Computed values

formula, space group, theory, remark, result, lab value
Na2Li(NH2)3, #84, r2SCAN meta-GGA, -, band gap pressure coefficient 136 meV/GPa; calculated band gap volume deformation potential -3.84 eV; calculated slope of the minimum direct gap vs. ln(V/V_0) -3.66 eV; bulk modulus −V(∂P/∂V) 28.3 GPa, -
SrAl2Si2O8, P-3c1, r2SCAN meta-GGA, -, band gap pressure coefficient 41.8 meV/GPa; calculated band gap volume deformation potential -3.98 eV; calculated slope of the minimum direct gap vs. ln(V/V_0) -3.98 eV; bulk modulus −V(∂P/∂V) 95.2 GPa, "SrAl2Si2O8 (monoclinic feldspar, C2/c): bulk modulus 84 GPa (single crystal, single-crystal XRD in diamond-anvil cell)"
K2WO4 (potassium wolframate), #12, r2SCAN meta-GGA, -, band gap pressure coefficient 77.4 meV/GPa; calculated band gap volume deformation potential -2.49 eV; calculated slope of the minimum direct gap vs. ln(V/V_0) -3.09 eV; bulk modulus −V(∂P/∂V) 32.1 GPa, -
PdCr6S8, #148, r2SCAN meta-GGA, -, band gap pressure coefficient -2.8 meV/GPa; calculated band gap volume deformation potential 0.14 eV; calculated slope of the minimum direct gap vs. ln(V/V_0) -0.29 eV; volume scaling exponent of the magnetic moment 0.61; bulk modulus −V(∂P/∂V) 49.2 GPa, -
BaGaSnH, P3m1, r2SCAN meta-GGA, -, band gap pressure coefficient 103 meV/GPa; calculated band gap volume deformation potential -4.09 eV; calculated slope of the minimum direct gap vs. ln(V/V_0) -4.09 eV; bulk modulus −V(∂P/∂V) 39.6 GPa, -
monoclinic Pr2SiO4Te, -, r2SCAN meta-GGA, 4f levels left out, band gap pressure coefficient -9.5 meV/GPa; calculated band gap volume deformation potential 0.75 eV; calculated slope of the minimum direct gap vs. ln(V/V_0) 0.75 eV; bulk modulus −V(∂P/∂V) 78.5 GPa, -
K3TiF6, #2, r2SCAN+U, -, band gap pressure coefficient -11.3 meV/GPa; calculated band gap volume deformation potential 0.40 eV; calculated slope of the minimum direct gap vs. ln(V/V_0) 0.26 eV; volume scaling exponent of the magnetic moment 0.19; bulk modulus −V(∂P/∂V) 35.3 GPa, -
ordered Cd0.75Zn0.25O, #31, r2SCAN meta-GGA, -, band gap pressure coefficient 0.8 meV/GPa; calculated band gap volume deformation potential -0.10 eV; calculated slope of the minimum direct gap vs. ln(V/V_0) -0.10 eV; bulk modulus −V(∂P/∂V) 116 GPa, -